Simulation summary

1. B2 Si1 V5 in Fmmm, O atom occupying a B lattice site (O(B)), substituted fraction x = 1/8: DFT (r2SCAN) density of states within about 0.4 eV of the Fermi level 0.371 states/eV per atom
2. Al1 Si3 Ti2 (010) surface in Amm2, film thickness 5.4 Å: DFT (PBEsol) surface energy 2.37 J/m2
3. TlGaS2 in P3m1, sheet, 2 layers: PBEsol+D3 (remark: doubtful) ionization potential 6.44 eV
4. Bi1 Li3 in P6₃/mmc, Sb atom occupying a Bi lattice site (Sb(Bi)), substituted fraction x = 1/6: DFT (PBEsol) substitution energy -0.33 eV
5. Co1 Ni1 Si4 in P4/mmm: DFT (PBE) density of states within about 0.4 eV of the Fermi level 0.202 states/eV per atom
6. ordered WS₁.₂₅Se₀.₇₅ in Pm: PBE+D3(BJ) lattice constant a 5.540 Å, lattice constant b 3.200 Å, lattice constant c 12.39 Å, β of the conventional cell 90.02 °
7. C1 Si2 Ti6 in P-62m: DFT (PBEsol) calculated band gap 0.00 eV
8. rock salt PbTe (001) surface, film thickness 19.3 Å: DFT (PBEsol) electron affinity 3.73 eV [measured: PbTe (cubic, Fm-3m): electron affinity 4.6 eV (298 K)]
9. SrAu2As2 in P4/nmm, (100) surface, 6.8 Å film: DFT (PBE) (remark: doubtful: it includes the strain energy of another functional's geometry) surface energy 0.55 J/m2
10. La1 P4 Y3 in I4/mmm, neutral antisite La on the Y sublattice (La(Y)) (site 1 of 2), 32-atom supercell, elemental reference states: vdW-DF-C09 (remark: doubtful: it includes the strain energy of another functional's geometry) formation energy 0.23 eV
11. ThCr2Si2-type BaRu₂As₂ in I4/mmm, P atom occupying an As lattice site (P(As)), substituted fraction x = 1/10: DFT (r2SCAN) density of states within about 0.4 eV of the Fermi level 0.369 states/eV per atom
12. Janus SnSSe, sheet, 4-layer: PBE+D3(BJ) mean distance to the nearest neighbour 2.642 Å, height between the outermost atoms 20.90 Å, mean spacing of the layers 5.940 Å
13. rock-salt PbSe in Fm-3m, (001) surface, 9.3 Å film: SCAN surface energy 0.29 J/m2
14. Al1 Ga1 In2 O6 in Cm: DFT (LDA) electron effective mass 0.23 m_e
15. Al3 As1 N2 (100) surface in Imm2, film thickness 6.6 Å: DFT (PBE) mean distance to the nearest neighbour 1.947 Å, distance between the film's outermost nuclei 6.488 Å, shortest distance between two atoms 1.816 Å
16. ordered GaAs₀.₅Sb₀.₅ in P3m1, neutral Ga self-interstitial (Gaᵢ), 36-atom supercell: AM05 density of states within about 0.4 eV of the Fermi level 0.186 states/eV per atom
17. Pb6 S1 Se3 Te2 in P3m1, In atom occupying a Pb lattice site (In(Pb)) (site 6 of 6), substituted fraction x = 1/18: DFT (r2SCAN) substitution energy 0.66 eV
18. TaNb2CN2 in Immm, (010) surface, 8.8 Å film: DFT (LDA) mean distance to the nearest neighbour 2.134 Å, distance between the film's outermost nuclei 6.960 Å, shortest distance between two atoms 2.063 Å
19. Au4 Ti1 (001) surface in I4/m, film thickness 7.9 Å: DFT (r2SCAN) (remark: doubtful: it includes the strain energy of another functional's geometry) surface energy 1.50 J/m2
20. ordered Mg₀.₅Zn₀.₅O (11-20) surface in P3m1, film thickness 8.2 Å: HSE06@PBE calculated band gap 3.79 eV [measured: Mg0.5Zn0.5O (alloy, P63mc): band gap 4.5 eV (film)]
21. zinc blende ZnS in F-43m, N atom occupying a S lattice site (N(S)), 12.5% N substitution: DFT (PBE) lattice constant a 5.331 Å, mean distance from the doped site to its 4 nearest neighbours 1.995 Å, change in volume per atom -6.304 %
22. TiTaGe2Si2 in F222, (110) surface, 4.2 Å film: DFT (PBEsol) density of states within about 0.2 eV of the Fermi level 0.451 states/eV per atom
23. Pt1 Rh1 (101) surface in P4/mmm, film thickness 20.3 Å: DFT (PBE) mean distance to the nearest neighbour 2.738 Å, distance between the film's outermost nuclei 18.01 Å, shortest distance between two atoms 2.724 Å
24. Mo3 Ta1 in Fm-3m: PET-MAD-S 1.6 (machine-learned potential) volume 16.2 Å³/atom
25. Ge1 Si4 Sn1 in C222₁: TPSS (remark: doubtful: it includes the strain energy of another functional's geometry) formation energy 0.10 eV/atom
26. ordered Zr₀.₅Ti₀.₅N (110) surface in P4/mmm, film thickness 8.8 Å: DFT (LDA) work function 2.63 eV
27. hexagonal Na3Sb in P63/mmc, (0001) surface, 19.1 Å film: DFT (PBE) surface energy 0.26 J/m2
28. Fe4Ni in C2/m: MEAM (force field) bulk modulus 175 GPa [measured: Fe0.8Ni0.2 (alloy, ε (hcp), P63/mmc): bulk modulus 171.8 GPa (high-pressure phase, extrapolated to zero pressure, diamond-anvil XRD)]
29. α-MgH₂ (001) surface, film thickness 12.0 Å: PET-MAD-S 1.6 (machine-learned potential) surface energy 0.81 J/m2
30. Mg2GeSiN4 in Pc, C substituting for N (site 2 of 4), 1 in 16: MACE-MPA-0 (machine-learned potential) substitution energy 2.99 eV
31. ordered In₀.₅Al₀.₅P (110) surface in Pmc2₁, film thickness 10.4 Å: rVV10 electron affinity 4.13 eV
32. Mn1 Se1 (001) surface in Fm-3m, film thickness 10.5 Å: DFT (PBEsol) (remark: not the ground state) surface energy 0.40 J/m2